rhombohedral VAlO3 (R32), (0001) plane strained biaxially by +1.5%, remaining dimensions unchanged / AM05 / magnetization M 0.40 μ_B/atom
orthorhombic aluminum antimonide (AlSb) (Cmcm) / DFT (PBEsol) / ρ_calc 5.499 g/cm³ / average nearest-neighbour interatomic distance 2.813 Å / a 5.625 Å / cell length b 5.895 Å / unit-cell parameter c 16.26 Å / shortest Al nearest-neighbor distance 2.813 Å; vs experimental value: AlSb (zinc blende, F-43m): density 4.2775 g/cm³ (300 K, X-ray density)
monoclinic MnPTe3 (C2/m), (001) plane strained biaxially by -3%, remaining dimensions unchanged / rev-vdW-DF2 / magnetization M 0.00 μ_B/atom
monoclinic RuV2NbO8 (C2/m) / PET-OMat-S (machine-learned potential) / bulk modulus B_0 189 GPa
TiMo (Cmmm), -0.8% uniaxial strain along [010] / DFT (PBE) / a 3.184 Å / cell length b 4.629 Å / unit-cell parameter c 4.318 Å / ρ_calc 7.504 g/cm³ / average nearest-neighbour interatomic distance 2.682 Å / shortest center-to-vertex distance in the Mo coordination polyhedron 2.682 Å
orthorhombic GaB2As3 (Imm2) / PET-OMat-S (machine-learned potential) / cell volume per atom 16.8 Å^3/atom
CdI2-type hafnium disulfide, under biaxial strain of +1.5% in the (0001) plane / MACE-MPA-0+D3(BJ) (machine-learned potential) / total energy per atom referenced to zero strain 5.326 meV atom⁻¹ / mean biaxial stress (tension positive) 2.549 GPa
WC-type molybdenum mononitride, +2% strain applied along the [1-100] axis / DFT (PBEsol) (remark: without LO-TO splitting) / highest optical phonon frequency at Γ 503 cm-1
rhombohedral Mg2CdHg3O6 (R3), under biaxial strain of -1% in the (0001) plane / DFT (PBEsol) / cell volume per atom 14.9 Å^3/atom
MnP-type nickel monosilicide (Pnma), under an applied pressure of 5 GPa / DFT (PBEsol) / a 5.070 Å / cell length b 3.340 Å / unit-cell parameter c 5.435 Å / ρ_calc 6.264 g/cm³ / average nearest-neighbour interatomic distance 2.252 Å / shortest center-to-vertex distance in the Si coordination polyhedron 2.252 Å; vs experimental value: NiSi (B31 (MnP type), Pnma) at ambient pressure: density 5.86 g/cm³; NiSi (Pnma): a = 5.186, b = 3.331, c = 5.625 Å (powder X-ray diffraction, on the paper's own axes)
Cd2AsBr (R-3m) / DFT-LDA / Debye temperature (elastic) 190.2 K
trigonal SnZr3SSe7 (P3m1) / PET-OMat-S+D3(BJ) (machine-learned potential) / bulk modulus B_0 38 GPa
WS2 (P63/mmc), +3% biaxial strain in the (0001) plane, other dimensions held / PBE+D3(BJ) (remark: without LO-TO splitting) / highest optical phonon frequency at Γ 422 cm-1; vs experimental value: WS2 (P63/mmc): highest zone-centre phonon 438 cm⁻¹ (at 300 K, by infrared reflectance, on a pressed pellet)
monoclinic ordered Ge2.5Si0.5N4 (Pm), [010]–[001] shear strain: +2.4% / DFT (PBE) / total energy per atom referenced to zero strain 1.590 meV atom⁻¹ / shear component of the stress tensor 1.719 GPa
monoclinic ordered In0.5Ga0.5N (Cm) / DFT-LDA / cell volume per atom 13.1 Å^3/atom
rhombohedral Li4AgInSn2 (R-3m) / TPSS / density of electronic states g(E) within roughly 0.2 eV on either side of the Fermi level 0.320 states/eV per atom